Simulation summary

Task: estimate the r2SCAN result for B3Be3F4LiO9Sr3 [R3m].
Answer: volume per atom 11.4 Å3/atom
In experiments on B3Be3F4LiO9Sr3 (R3m), the volume is 11.13 Å³/atom (153 K, diffraction).

Task: estimate the r2SCAN+rVV10 result for Cl8Hg2InRb [P-1].
Answer: volume per atom 28.3 Å3/atom

Q: What does r2SCAN+rVV10 give for uranium oxytribromide [C2/m]?
A: The volume per atom is 28.1 Å3/atom.

Q: What does r2SCAN give for Pd2SnSr [R-3m]?
A: The volume per atom is 24.1 Å3/atom.

Q: What does r2SCAN+U give for cesium hexabromouranate(IV) [Fm-3m]?
A: The volume per atom is 39.3 Å3/atom.

Q: What does r2SCAN give for CaIrF6 [C2/m]?
A: The volume per atom is 16.6 Å3/atom.

Q: What does r2SCAN give for Ba4LaO12Pd3 [C2/m]?
A: The volume per atom is 15.4 Å3/atom.

Q: What does r2SCAN+rVV10 give for CsGeORbSSe [C2/m]?
A: The volume per atom is 30.7 Å3/atom.

Task: estimate the r2SCAN result for Heusler AlPd2Sc.
Answer: volume per atom 15.9 Å3/atom

Task: estimate the r2SCAN+U result for K3O6PuSr2 [C2/m].
Answer: volume per atom 17.5 Å3/atom

Task: estimate the r2SCAN result for Ag2GaPdY4 [R-3m].
Answer: volume per atom 22.9 Å3/atom

Task: estimate the r2SCAN result for PtSnTb [P-62m].
Answer: volume per atom 21.7 Å3/atom

Q: What does r2SCAN give for C2FeLa [Amm2]?
A: The volume per atom is 14.3 Å3/atom.

Task: estimate the r2SCAN+rVV10 result for MoNb2S4Se2 [Cm].
Answer: volume per atom 20.0 Å3/atom

Task: estimate the r2SCAN+rVV10 result for C12H24CdCl6N4O2 [P-1].
Answer: volume per atom 10.4 Å3/atom

Task: estimate the r2SCAN result for AlCo4Sc [F-43m].
Answer: volume per atom 12.9 Å3/atom

Task: estimate the r2SCAN result for NaBa2TcN4 [Pmmn].
Answer: volume per atom 18.8 Å3/atom

Task: estimate the r2SCAN result for AuHf2Zn16 [R3m].
Answer: volume per atom 14.7 Å3/atom

Task: estimate the r2SCAN+U+rVV10 result for Cl8Cu2RbZr [P-1].
Answer: volume per atom 26.4 Å3/atom

Task: estimate the r2SCAN result for CuIn4Pd2 [R-3m].
Answer: volume per atom 20.7 Å3/atom

Q: What does r2SCAN+rVV10 give for Ag3SiTe4 [I-42m]?
A: The volume per atom is 29.9 Å3/atom.

Q: What does r2SCAN give for ScPd12In3 [P4/mmm]?
A: The volume per atom is 15.9 Å3/atom.

Q: What does r2SCAN give for Ge8IrY4 [Pmm2]?
A: The volume per atom is 20.9 Å3/atom.

Q: What does r2SCAN give for Au2GaGeLi2 [P-6m2]?
A: The volume per atom is 16.3 Å3/atom.

Q: What does r2SCAN give for Nb2Co2Ni [Immm]?
A: The volume per atom is 13.6 Å3/atom.

Task: estimate the r2SCAN result for GaIn2Ni2 [Immm].
Answer: volume per atom 15.9 Å3/atom

Q: What does r2SCAN give for Rb4Cd3F10 [I4/mmm]?
A: The volume per atom is 18.1 Å3/atom.

Q: What does r2SCAN give for Rh5SiTi2 [Pbam]?
A: The volume per atom is 13.7 Å3/atom.

Q: What does r2SCAN give for Ba2CuO6Po [Fm-3m]?
A: The volume per atom is 14.1 Å3/atom.

Task: estimate the r2SCAN result for Au3Ba3Sn [C2/m].
Answer: volume per atom 32.5 Å3/atom

Task: estimate the r2SCAN result for GeLiO5Ta [C2/c].
Answer: volume per atom 12.5 Å3/atom
As measured, it has a volume of 12.53 Å³/atom (293 K, diffraction).

Q: What does r2SCAN give for IrMnRhV [Pmmm]?
A: The volume per atom is 13.6 Å3/atom.